MACE-MPA-0 (machine-learned potential) gives orthorhombic PdSi (space group Pmmn, orthorhombic) a volume per atom of 14.3 A^3/atom. As measured, PdSi (Pnma) has a volume of 14.65 Å³/atom (diffraction).
PET-OMAD-S+D3(BJ) (machine-learned potential) gives GaB5N6 (space group P-62m) a volume per atom of 9.4 A^3/atom.